Calculated properties

| formula | space group | method | result | experimental value |
|---|---|---|---|---|
| orthorhombic Sn₃ZnCs₂Se₈ | P2₁2₁2₁, no. 19 | vdW-DF3-opt2 | lattice constant a 7.816 Å; cell length b 12.450 Å; lattice parameter c 18.416 Å | a = 7.815, b = 12.653, c = 18.375 Å (293 K, diffraction, on the paper's own axes) |
| rhombohedral KBOC (K₃B₆O₁₀Cl) | R3m, no. 160 | MS2 | lattice constant a 10.056 Å; lattice parameter c 8.881 Å | a = 10.062, c = 8.836 Å (293 K, diffraction) |
| orthorhombic dicalcium cuprate (Ca₂CuO₃) | Immm, no. 71 | HSE06+D3 | lattice constant a 3.189 Å; cell length b 3.735 Å; lattice parameter c 12.093 Å | a = 3.259, b = 3.779, c = 12.239 Å (diffraction, on the paper's own axes) |
| defect chalcopyrite CdGa2S4 | I-4 | revTPSS | lattice constant a 5.610 Å; lattice parameter c 10.190 Å | a = 5.577, c = 10.08 Å (defect chalcopyrite, 298 K) |
| blue vitriol (CuSO₄·5H₂O) | - | r²SCANh | lattice constant a 5.952 Å; cell length b 6.035 Å; lattice parameter c 10.666 Å; unit cell angle ∠(b, c) 77.32 degrees; beta 82.38 degrees; unit cell angle ∠(a, b) 72.68 degrees | a = 5.968, b = 6.096, c = 10.637 Å (single crystal, 100 K, single-crystal X-ray diffraction, on the paper's own axes) |
| hexagonal Sn₃Y₅ | P6₃/mcm, no. 193 | vdW-DF2 | lattice constant a 9.117 Å; lattice parameter c 6.721 Å | a = 8.902, c = 6.536 Å (diffraction) |
| cubic ytterbium (Yb) | Fm3̄m, no. 225 | PBE0 | lattice constant a 5.510 Å | a = 5.46 Å (fcc, 298 K) |
| hexagonal Hg₃AsS₄Cl | P6₃mc, no. 186 | vdW-DF3-opt2 | lattice constant a 7.523 Å; lattice parameter c 8.895 Å | a = 7.451, c = 9.003 Å (hexagonal) |
| CsYTe3O8 | R-3 | HSE | lattice constant a 7.323 Å; lattice parameter c 29.240 Å | a = 7.377, c = 28.933 Å (298 K, diffraction) |
| LuN | Fm-3m | r²SCAN+D4 | lattice constant a 4.725 Å | a = 4.766 Å (rock-salt) |
| triclinic iron(II) pyroborate (Fe₂B₂O₅) | P1̄, no. 2 | AM05 | lattice constant a 3.068 Å; cell length b 6.501 Å; lattice parameter c 8.842 Å; unit cell angle ∠(b, c) 102.84 degrees; beta 88.64 degrees; unit cell angle ∠(a, b) 94.08 degrees | a = 3.231, b = 6.157, c = 9.355 Å (single crystal, single-crystal diffraction, on the paper's own axes) |
| wolframite-type magnesium molybdate | - | r²SCAN+rVV10 | lattice constant a 4.675 Å; cell length b 5.676 Å; lattice parameter c 4.873 Å; beta 89.93 degrees | - |
| NaAlGe | P4/nmm | OFR2 | lattice constant a 4.131 Å; lattice parameter c 7.328 Å | a = 4.164, c = 7.427 Å (diffraction) |
| L12 Mn3Ir | Pm-3m | r²SCAN | lattice constant a 3.821 Å | a = 3.778 Å (L12 ordered cubic) |
| zinc-blende AlP | F-43m | revPBE | lattice constant a 5.535 Å | a = 5.463 Å (298 K) |
| filled skutterudite Fe₄PrP₁₂ | - | B3LYP | lattice constant a 7.894 Å | a = 7.815 Å (filled skutterudite) |
| SrAl2O4 | P21 | r²SCAN+D3 | lattice constant a 5.151 Å; cell length b 8.770 Å; lattice parameter c 8.398 Å; beta 93.51 degrees | a = 8.447, b = 8.816, c = 5.163 Å (diffraction, on the paper's own axes) |
| tetragonal Au₂Lu | I4/mmm, no. 139 | GGA-PBE | lattice constant a 3.687 Å; lattice parameter c 8.990 Å | a = 3.623, c = 8.875 Å (MoSi2 type) |
| γ′-tetrairon mononitride | Pm3̄m, no. 221 | RPBE | lattice constant a 3.826 Å | a = 3.8 Å (γ' (cubic)) |
| B1 sodium iodide | - | revPBE+D3 | lattice constant a 6.339 Å | a = 6.473 Å (rocksalt, 298 K) |
| orthorhombic CuLa₃O₂S₃ | Pnma, no. 62 | RPBE | lattice constant a 14.247 Å; cell length b 3.984 Å; lattice parameter c 12.732 Å | a = 14.032, b = 3.934, c = 12.521 Å (diffraction, on the paper's own axes) |
| wittichenite (Cu₃BiS₃) | - | r²SCAN0 | lattice constant a 6.741 Å; cell length b 7.853 Å; lattice parameter c 10.364 Å | a = 6.706 Å (300 K, powder XRD, on the paper's own axes) |
| T′-neodymium copper oxide | - | r²SCAN+D4 | lattice constant a 3.941 Å; lattice parameter c 12.230 Å | a = 3.942, c = 12.165 Å (tetragonal, ceramic, 298 K, powder X-ray diffraction) |
| monoclinic boron trisulfide | - | r²SCAN | lattice constant a 4.156 Å; cell length b 10.817 Å; lattice parameter c 19.043 Å; beta 96.37 degrees | - |
| rock-salt NaF | Fm-3m | BEEF-vdW | lattice constant a 4.731 Å | a = 4.62 Å (cubic) |
| CsCl-type TlI | Pm-3m | MS2 | lattice constant a 4.195 Å | a = 4.198 Å (CsCl type) |
| 9R-barium ruthenium trioxide | - | LAK | lattice constant a 5.847 Å; lattice parameter c 21.897 Å | a = 5.747, c = 21.602 Å (9R) |
| hexagonal Sc₅Si₃ | P6₃/mcm, no. 193 | r²SCAN | lattice constant a 7.886 Å; lattice parameter c 5.835 Å | a = 7.861, c = 5.812 Å (Mn5Si3 type) |
| zircon-type yttrium chromate(V) | - | BEEF-vdW | lattice constant a 7.201 Å; lattice parameter c 6.310 Å | a = 7.089, c = 6.281 Å (zircon, 300 K, powder XRD) |
| orthorhombic lead tetraborate (PbB₄O₇) | Pmn2₁, no. 31 | LDA | lattice constant a 10.744 Å; cell length b 4.410 Å; lattice parameter c 4.200 Å | a = 10.86, b = 4.463, c = 4.251 Å (293 K, diffraction, on the paper's own axes) |
| η-AuSn4 | Ccce | LDA | lattice constant a 6.458 Å; cell length b 11.678 Å; lattice parameter c 6.421 Å | a = 6.516 Å (298 K, Bond X-ray diffractometry, on the paper's own axes) |
| orthorhombic PtLa | Cmcm, no. 63 | r²SCAN | lattice constant a 3.987 Å; cell length b 11.176 Å; lattice parameter c 4.541 Å | a = 3.974, b = 11.037, c = 4.558 Å (on the paper's own axes) |